DFT results

| Formula | Symmetry | Case | Functional | Result | measured |
|---|---|---|---|---|---|
| cubic InMg3B | #221 | - | r2SCAN | net magnetization 0.0 μB/atom | - |
| La4Ni7Sn8 | P-42m | - | r2SCAN | net magnetization 0.0 μB/atom | - |
| orthorhombic IrZr | #63 | no spin | r2SCAN | volumetric mass density 12.93 g cm⁻³; cohesive energy 7.35 eV/atom; electronic density of states at the Fermi level N(EF) 0.64 per eV per atom | - |
| cubic Mg2PbF6 | #225 | - | HSE06 | net magnetization 0.0 μB/atom | - |
| CsLiPt | P4/nmm | - | PBE | net magnetization 0.0 μB/atom | - |
| D023 ZrAl3 | I4/mmm | - | PBE | E_form -0.5 eV/atom | formation enthalpy -206.4 kJ/mol, or -0.5348 eV/atom (D023 tetragonal (tI16), 298 K, solution calorimetry in liquid Al) |
| orthorhombic TiRbCl4 | #63 | - | r2SCAN+U | cell volume per atom 29 Å^3/atom | - |
| tetragonal VMgO3 | #141 | - | r2SCAN+U | volumetric mass density 2.95 g cm⁻³; energy above the convex hull of competing phases -1 meV/atom | - |